Computed values

In the lab, unstrained PbCsCl2Br (alloy, Pnma) shows a band gap of 2.88 eV.
Q: What does LDA give for PbCsCl2Br perovskite [P4/mmm, No. 123] (-3% uniaxial strain along [100])?
A: The computed bandgap energy is 1.3 eV.

Task: estimate the r2SCAN+D3(BJ) result for Mg2GeO4 [P-3m1].
Answer: hole effective mass (harmonic mean over directions) 8.794 m₀

Q: What does PBE+D3(BJ) give for AgSbCl4 [P3m1, No. 156]?
A: The ρ is 3.848 g/cc, the mean NN distance is 2.628 Å, the lattice parameter a is 4.603 Å, the cell parameter along the c axis is 8.735 Å and the mean distance between the chlorine site and the 3 closest atoms is 2.810 Å.

Q: What does PET-OMat-S (machine-learned potential) give for WTaS2Se2 [Pm] (remark: doubtful: it includes the strain energy of another functional's geometry)?
A: The heat of formation is -0.8 eV atom⁻¹.

In the lab, FeS2 (Pa-3) shows a Poisson's ratio of 0.15 (pyrite, isotropic polycrystalline average), a longitudinal speed of sound of 8.1 km/s (pyrite, isotropic polycrystalline average), a transverse speed of sound of 5.18 km/s (pyrite, isotropic polycrystalline average) and a Debye temperature of 630 K (representative value).
Task: estimate the GGA-PBE result for pyrite FeS2.
Answer: Voigt-Reuss-Hill Poisson ratio ν_VRH 0.163, polycrystalline longitudinal elastic wave velocity v_l 8.194 km/s, S-wave velocity of the polycrystalline material 5.199 km/s and θ_D from the mean sound velocity 721.2 K

Task: estimate the GGA-PBE result for rock-salt ScAs.
Answer: electronic DOS in a window of about ±0.2 eV centered on the Fermi energy 0.135 states/eV per atom

Task: estimate the BLYP+D3(BJ) result for ZnCdMg2Te4 [P3m1, No. 156].
Answer: V/N 32 A^3/atom

Q: What does LDA give for WO2 [P42/mnm, No. 136] (on the lattice of CrO2)?
A: The electronic DOS in a window of about ±0.2 eV centered on the Fermi energy is 0.558 states/eV per atom.

Task: estimate the GFN1-xTB (tight binding) result for zinc-blende Si0.5Ge0.5.
Answer: V/N 23 A^3/atom

Q: What does LDA give for CrKF3 [Pm-3m, No. 221]?
A: The net magnetic moment μ is 0.8 μ_B/atom.

Task: estimate the PET-MAD-S 1.6 (machine-learned potential) result for 3C-SiC.
Answer: ΔE (vs. Cm phase) -674.3 meV atom⁻¹

Task: estimate the GGA-PBE result for Ni3Cu3Si2 [R-3m].
Answer: heat of formation -0.2 eV atom⁻¹

Q: What does PBE+U give for Rb3MnNi2F9 [P63/mmc]?
A: The heat of formation is -2.8 eV atom⁻¹.

Q: What does rev-vdW-DF2 give for ReNbS4 [P-6m2, No. 187]?
A: The ρ is 6.140 g/cc, the mean NN distance is 2.435 Å, the lattice parameter a is 3.283 Å, the cell parameter along the c axis is 11.80 Å and the mean distance between the niobium site and the 6 closest atoms is 2.467 Å.

Task: estimate the GGA-PBE result for AuYCs2Cl6 [Fm-3m, No. 225].
Answer: heat of formation -1.8 eV atom⁻¹

Q: What does GGA-PBE give for ordered Mg0.25Zn0.75Se [P3m1, No. 156] (+4.5% biaxial strain in the (0001) plane)?
A: The perpendicular strain ε_⊥ along the (0001) normal is -2.721 %.